{"compound": "ReO3-type AlF₃", "observed": "AlF3 (R-3c): band gap 11.0 eV (approximate value)", "method": "DFT (PBE)", "calculated direct band gap [eV]": 8.110}
{"compound": "LiCuBr2", "system": "sheet, +0.5% uniaxial strain in its plane, at right angles to a shortest lattice vector", "method": "DFT-LDA", "calculated direct band gap [eV]": 2.470}
{"compound": "WSnO₅", "space_group": "#9", "system": "-1% uniaxial deformation along [010]", "method": "HSE06@PBE", "calculated band-gap energy [eV]": 3.44}
{"compound": "Ni₃Fe", "space_group": "#65", "observed": "Ni3Fe (Pm-3m): ordered moment 2.97 μB (for Fe, neutron diffraction)", "method": "LAK", "DOS near E_F (about ±0.2 eV) [states/eV per atom]": 0.715, "average v_F [10⁵ m/s]": 3.921, "degree of spin polarisation around E_F [%]": -67.16, "maximum local spin moment [μB]": 3.054}
{"compound": "Ga3Al2Sb5", "space_group": "R3m", "observed": "Al0.4Ga0.6Sb (alloy, F-43m): band gap 1.16 eV (300 K, cast ingot, p-type 8.6e17 to 2.8e18 cm-3, optical)", "method": "DFT (r2SCAN)", "calculated band-gap energy [eV]": 0.71}
{"compound": "HgGeTe₂", "system": "2D slab, under an in-plane biaxial strain of +2.4%", "method": "hybrid DFT (HSE06)", "calculated direct band gap [eV]": 0.733}
{"compound": "MoTiN₂", "space_group": "#187", "method": "DFT (r2SCAN)", "DOS near E_F (about ±0.2 eV) [states/eV per atom]": 0.273, "average v_F [10⁵ m/s]": 2.196}
{"compound": "ReSnS₂Te₂", "space_group": "#156", "method": "DFT (PBEsol)", "DOS near E_F (about ±0.2 eV) [states/eV per atom]": 0.695}
{"compound": "Sn₂GeSi₅", "space_group": "#160", "method": "PET-OMat-S (machine-learned potential)", "lowest optical phonon frequency at Γ (imaginary shown as negative) [cm⁻¹]": 33.27}
{"compound": "GaCu₃N", "space_group": "#221", "system": "at 7.5 GPa", "method": "DFT (r2SCAN)", "DOS near E_F (about ±0.2 eV) [states/eV per atom]": 0.353}
{"compound": "PbIn₃", "space_group": "#65", "method": "WC", "calculated band-gap energy [eV]": 0.00}
{"compound": "SnSi₇", "space_group": "#6", "method": "AM05", "remark": "without LO-TO splitting", "highest Γ-point phonon frequency [cm⁻¹]": 496}
{"compound": "SnSi4C5", "space_group": "R3m", "system": "-1% biaxial strain in the (0001) plane", "method": "DFT (PBE)", "relative change in the (0001) interplanar spacing [%]": 0.234}
{"compound": "Co₄FeDy", "space_group": "#187", "method": "PET-OMat-S (machine-learned potential)", "bulk modulus B_0 [GPa]": 133}
{"compound": "Mo₂S₃Se", "space_group": "#156", "method": "HSE06@PBE", "calculated direct band gap [eV]": 1.565}
{"compound": "CeO₂", "space_group": "#141", "observed": "CeO2 (Fm-3m): volume 13.19 Å³/atom (295 K, diffraction)", "method": "PET-OMat-S (machine-learned potential)", "cell volume per atom [Å³/atom]": 18.2}
{"compound": "La2PbHfO6", "space_group": "R-3", "method": "DFT (r2SCAN)", "a [Å]": 6.179, "cell length c [Å]": 14.68, "D_calc [g/cm3]": 7.793, "average nearest-neighbor distance [Å]": 2.188, "shortest O–neighbor distance in the first coordination shell [Å]": 2.091, "longest O bond length in the first coordination shell [Å]": 2.091}
{"compound": "Sn₃SrBa₂O₉", "space_group": "#65", "method": "rigid-ion Morse (force field)", "remark": "without LO-TO splitting", "highest Γ-point phonon frequency [cm⁻¹]": 758}
{"compound": "V₂SrGeO₆", "space_group": "#9", "method": "PBE+U", "cell volume per atom [Å³/atom]": 13.4}
{"compound": "Ga₅InSe₄S₂", "space_group": "#8", "system": "biaxially strained by +3.6% in the (100) plane, cell otherwise fixed", "method": "PBE+D3(BJ)", "effective mass of electrons [mₑ]": 0.11}
{"compound": "FeMnSi", "space_group": "#194", "method": "MACE-MPA-0 (machine-learned potential)", "remark": "without LO-TO splitting", "highest Γ-point phonon frequency [cm⁻¹]": 331}
{"compound": "SnGeSi", "space_group": "Cm", "method": "revTPSS", "remark": "doubtful: it includes the strain energy of another functional's geometry", "formation energy [eV atom⁻¹]": 0.08}
{"compound": "AlMn₃C", "space_group": "#221", "observed": "saturation moment per atom 0.756 μB", "method": "r²SCAN+rVV10", "net spin moment [μB/atom]": 1.87}
{"compound": "CdP₂", "space_group": "#14", "method": "DFT (r2SCAN)", "formation energy [eV atom⁻¹]": -0.19}
{"compound": "SnAl₂Zr", "space_group": "#25", "method": "DFT (PBE)", "DOS near E_F (about ±0.2 eV) [states/eV per atom]": 0.415}
{"compound": "β-Si3N4", "space_group": "P63/m", "system": "started as P63/m", "observed": "volume 10.42 Å³/atom (diffraction)", "method": "DFT (PBE)", "cell volume per atom [Å³/atom]": 10.7}
{"compound": "InSc₂N₃", "space_group": "#164", "system": "-2% uniaxial deformation along [0001]", "method": "DFT-LDA", "energy relative to the unstrained structure [meV/atom]": 5.310, "σ_uniaxial (tensile > 0) [GPa]": -7.138}
{"compound": "Sb₂Te₃", "system": "2D slab", "method": "DFT (PBEsol)", "electron affinity χ [eV]": 4.28}
{"compound": "GaSc₂N₃", "space_group": "#164", "method": "DFT (PBE)", "effective mass of electrons [mₑ]": 0.41}
{"compound": "WHfN₂", "space_group": "#156", "method": "DFT (PBE)", "cell volume per atom [Å³/atom]": 11.1}
{"compound": "chalcopyrite ZnSiAs₂", "method": "mBJ", "orientationally averaged effective hole mass (harmonic average) [mₑ]": 0.241}
{"compound": "wurtzite SiGe", "space_group": "P63mc", "method": "HSE06@PBE", "calculated direct band gap [eV]": 1.070}